Pb8SSe3Te4 [C2/m] | PBE | heat of formation -0.49 eV atom⁻¹
Bi2EuMg2 [P-3m1] | PBEsol | length of lattice vector a 4.766 Å | unit-cell edge length c 7.643 Å | ρ 6.832 g cm⁻³ | nearest-neighbor distance averaged over all atoms 2.997 Å | shortest interatomic distance d_min 2.918 Å; vs experiment: a = 4.772, c = 7.848 Å (trigonal CaAl2Si2-type, 300 K, powder XRD)